DFT results

compound; space group; case; method; remark; theoretical band gap [eV]; measured
β-mercuric sulfide; No. 216; (110) facet, t_film = 8.3 Å; r²SCAN; -; 1.00; HgS (F-43m): optical gap 0.54 eV (film, absorption edge from transmission and reflection)
ordered CdS0.5Se0.5; No. 156; (11-20) facet, t_film = 6.4 Å; HSEsol; -; 2.71; -
Mg2AsCl; No. 160; (11-20) facet, t_film = 4.4 Å; HSE; -; 2.38; -
anatase TiO2; I41/amd; (100) surface, 5.7 Å film; optB88-vdW; -; 2.14; bulk TiO2 (anatase, I41/amd): band gap 3.2 eV
ordered Cd0.2Hg0.2Zn0.6S; No. 160; (11-20) facet, t_film = 3.9 Å; r²SCAN; -; 2.50; -
InGaSeTe; R3m; sheet, 2 layers; LDA (VWN); -; 0.92; -
calcium sulphite; No. 62; -; HSE06@PBE; -; 6.03; -
Y2AlSi2; Immm; (100) surface, 12.2 Å film; revPBE; -; 0.00; -
zincite (zinc(II) oxide); -; (11-20) facet, t_film = 4.9 Å; HSE06@PBE; -; 3.25; bulk ZnO (adamantine, P63mc): band gap 3.3 eV (300 K)
silicon dioxide; No. 9; (010) facet, t_film = 13.2 Å; HSE06@PBE; -; 3.50; bulk SiO2 (amorphous, fused silica): band gap 9.0 eV (298 K)
calcium magnesium silicide; No. 62; (001) facet, t_film = 12.4 Å; GGA-PBEsol; doubtful: the gap is so narrow that the bands may be crossed or inverted; 0.11; bulk CaMgSi (Pnma): band gap 0.26 eV (photoemission)
ordered Sn0.5Ge0.5S2; No. 10; two-dimensional (2D) nanosheet, 2-layer stack; LDA; -; 0.77; -
corundum-type indium sesquioxide; No. 167; (10-11) facet, t_film = 9.2 Å; optB88-vdW; -; 0.91; bulk In2O3 (rhombohedral (corundum-type), from the matched diffraction card and hexagonal indexing, R-3c): optical gap 3.08 eV (powder, UV-visible absorption)
ordered Na0.5K0.5Cl; No. 123; -; HSE; -; 6.10; -
CaNi2Si; No. 194; (10-10) facet, t_film = 10.3 Å; GGA-PBEsol; -; 0.00; -
thallium hexachlorostannate; No. 139; -; HSEsol; -; 3.58; -
NaTaO3; R3c; -; r²SCAN; -; 3.08; NaTaO3 (perovskite): band gap 4.0 eV (undoped photocatalyst)
ordered GeSn1.5Si0.5N4; No. 6; -; GLLB-SC; -; 2.36; -
zinc blende cadmium(II) selenide; No. 216; -; PBE+D3(BJ); -; 0.51; band gap 1.7 eV (sphalerite, 300 K, direct)
Ga3P2As; P3m1; (11-20) surface, 5.8 Å film; GGA-PBE; -; 0.33; -
B2AsSb; No. 156; (11-20) facet, t_film = 3.6 Å; HSEsol; -; 1.66; -
Al2InGa3Sb6; No. 157; (10-10) facet, t_film = 13.1 Å; HSE; -; 1.27; -
B1 lead(II) selenide; -; (110) facet, t_film = 8.6 Å; GGA-PBE; -; 1.06; bulk PbSe (cubic, Fm-3m): band gap 0.27 eV (300 K)
Rb2N2O3SeS2; No. 6; -; HSE06@PBE; -; 2.03; -
MgCdSe2; I-42d; (110) surface, 17.0 Å film; PBE0@PBE; -; 3.39; -
HfNbS4; No. 10; two-dimensional (2D) nanosheet, 1 ML; LDA; -; 0.00; -
Cd2ZnSSe2; No. 119; (100) facet, t_film = 8.4 Å; HSE06@PBE; -; 2.37; -
perovskite magnesium metagermanate; -; (001) facet, t_film = 7.4 Å; r²SCAN; -; 2.41; bulk MgGeO3 (Pbca): optical gap 5.68 eV (polycrystal, 295 K, diffuse reflectance)
germanium monophosphide; No. 12; two-dimensional (2D) nanosheet, 3-layer stack; HSE06@PBE; -; 0.99; bulk GeP (C2/m): band gap 0.9 eV
YAlN2; P3m1; -; GGA-PBEsol; -; 1.73; -
ordered Hf0.5Zr0.5O2; No. 119; (100) facet, t_film = 6.0 Å; GGA-PBEsol; -; 3.63; -
zinc blende aluminium arsenide; No. 216; (110) facet, t_film = 10.0 Å; r2SCAN+D3(BJ); -; 1.17; bulk AlAs (F-43m): band gap 2.2 eV (0 K)